Computed values

According to HSE06@PBE, Zr3Ge3N8 in R3 has a computed band gap of 3.4 eV.
According to LDA (VWN), PtCdCl6 in R-3m has a computed band gap of 1.5 eV.
At the r2SCAN+D3(BJ) level, ordered WS1.5Se0.5 in P3m1 (pressure: 1.5 GPa) shows a computed band gap of 1.0 eV.
At the LDA level, GaAl3As4 in Amm2 (+3% uniaxial strain along [100], other dimensions held) shows a computed band gap of 0.7 eV. Experimentally, unstrained Ga0.25Al0.75As (alloy, F-43m) has a band gap of 2.0 eV (300 K, indirect, Schottky barrier photoresponse).
According to HSE, cubic SrTiO3 in Pm-3m (+2.4% uniaxial strain along [110]) has a computed band gap of 3.2 eV. Measurements on unstrained SrTiO3 (cubic perovskite, Pm-3m) find a band gap of 3.25 eV.
According to r²SCAN, MoHfK2S6 in P4/mmm (pressure: 6 GPa) has a computed band gap of 0.0 eV.
At the LDA level, alpha-PbCsBr3 shows a computed band gap of 1.4 eV.
According to PBE+D3(BJ), ordered VW0.5Mo0.5S4 in P-6m2 has a computed band gap of 0.0 eV.
At the GGA-PBEsol level, greenockite (CdS) (-2.4% axial strain in the [0001] direction) shows a computed band gap of 1.1 eV. In experiments on unstrained CdS (P63mc), the band gap is 2.58 eV (at 1.3 K).
At the GGA-PBEsol level, V3In3N8 in P-6 ((0001) biaxial strain, ε = -1.6%) (remark: doubtful: the gap is so narrow that the bands may be crossed or inverted) shows a computed band gap of 0.1 eV.
At the LDA level, PdCoTe4 in P2/m shows a computed band gap of 0.0 eV.
At the HSE level, Ti2SnBa3O9 in P4/mmm (pressure: 8 GPa) shows a computed band gap of 3.3 eV.